Within LDA, fcc Cu is found to have a mean atomic volume of 11 Å3/atom. In the lab, it shows a volume of 11.83 Å³/atom (diffraction).
Within SOGGA11, Cs₂NaTiCl₆ (Fm3̄m) (at a pressure of 6 GPa) is found to have a mean atomic volume of 29 Å3/atom.
Within EAM (force field), Pd₂PtCu₅ (Cmmm) is found to have a mean atomic volume of 13 Å3/atom.
Within HSE06+D3(BJ), C₁₃H₉NSe (P2₁2₁2₁) is found to have a mean atomic volume of 11 Å3/atom. Experimentally, it has a volume of 10.91 Å³/atom (163 K, diffraction).
InB₄P₂As₃ (Imm2) was studied in PBEsol, where its mean atomic volume equals 15 Å3/atom.
Within r²SCAN+rVV10, TaIr (Pnma) is found to have a mean atomic volume of 16 Å3/atom. As measured, TaIr (Pmma) has a volume of 15.47 Å³/atom (diffraction).
Within PET-MAD-S 1.6 (machine-learned potential), InAl₃B₂N₆ (P3m1) (at a pressure of 10 GPa) is found to have a mean atomic volume of 9 Å3/atom.
Within r2SCAN, PbCd2ZnSe4 (P1) is found to have a mean atomic volume of 28 Å3/atom.
Within r2SCAN, BaTiS₃ (P3m1) is found to have a mean atomic volume of 24 Å3/atom. Experimentally, BaTiS3 (P63/mmc) has a volume of 22.92 Å³/atom (diffraction).
Within PBEsol, VRu2Ga (P4/mmm) is found to have a mean atomic volume of 13 Å3/atom.
Within SCAN, rock-salt SrO (+1% isotropic strain within the (110) plane) is found to have a mean atomic volume of 17 Å3/atom. Experiment gives unstrained SrO (Fm-3m) a volume of 17.01 Å³/atom (diffraction).
Within rev-vdW-DF2, WInOBr₄ (C2/m) (-3% isotropic strain within the (100) plane) is found to have a mean atomic volume of 25 Å3/atom.
Within SG4, SnPtTe₄ (Imma) is found to have a mean atomic volume of 30 Å3/atom.
Within r2SCAN, CuCrO₄ (Cmcm) (-0.8% uniaxial strain parallel to [100]) (remark: doubtful: this method may have relaxed the cell to another structure than the given one) is found to have a mean atomic volume of 12 Å3/atom.
Within PBEsol, GdCoIn₅ (P4/mmm) is found to have a mean atomic volume of 22 Å3/atom.
AuInSTe (R3m) was studied in HSE06, where its mean atomic volume equals 30 Å3/atom.
C6H4F4Br2P2 (P-1) (at 1.5 GPa) was studied in r²SCAN+D3(BJ), where its mean atomic volume equals 14 Å3/atom.
CrFe₂Pd (Fm3̄m) was studied in PET-OMat-S (machine-learned potential) (remark: not the ground state), where its mean atomic volume equals 13 Å3/atom.
CdI2-type HfTe₂ was studied in optB88-vdW, where its mean atomic volume equals 32 Å3/atom.
Sn₂SiSSe₅ (P3m1) was studied in rev-vdW-DF2, where its mean atomic volume equals 25 Å3/atom.
Within HSE06, PbLaBiZrO₆ (R3) is found to have a mean atomic volume of 16 Å3/atom.
HgZn₆Se₇ (R3m) was studied in PET-MAD-S 1.6 (machine-learned potential), where its mean atomic volume equals 24 Å3/atom.
Within MACE-MPA-0 (machine-learned potential), LaIn₂BiSe₄ (P2/m) (+2.4% isotropic strain within the (010) plane) is found to have a mean atomic volume of 32 Å3/atom.
TiAlO₃ (R3̄) (+1% isotropic strain within the (0001) plane) was studied in MACE-MPA-0 (machine-learned potential), where its mean atomic volume equals 10 Å3/atom.
Ag₂HgSiSe₃Te (Cm) (+0.75% isotropic strain within the (010) plane) was studied in r2SCAN, where its mean atomic volume equals 27 Å3/atom.
Within SevenNet-0 (machine-learned potential), Pb₂Sn₂HgS₅ (Cm) (Cm ordering, 38% unlike pairs) is found to have a mean atomic volume of 27 Å3/atom.
Ti₂Ni₂Zn₃ (C2/m) was studied in PBEsol, where its mean atomic volume equals 13 Å3/atom.
Within HSE06, In4CuO7 (C2/m) (at 8 GPa) is found to have a mean atomic volume of 11 Å3/atom.
Within MACE-MPA-0 (machine-learned potential), 4H-GeC (P6₃mc) (-1.5% uniaxial strain parallel to [0001]) is found to have a mean atomic volume of 12 Å3/atom.
Ru₂Al₃ (I4/mmm) was studied in CHGNet 0.3.0 (machine-learned potential), where its mean atomic volume equals 14 Å3/atom.
BeTl2GeTe4 (Fmm2) was studied in PET-OMat-S (machine-learned potential), where its mean atomic volume equals 31 Å3/atom.
Within LDA, Ag₂HfCl₆ (R3̄) is found to have a mean atomic volume of 22 Å3/atom.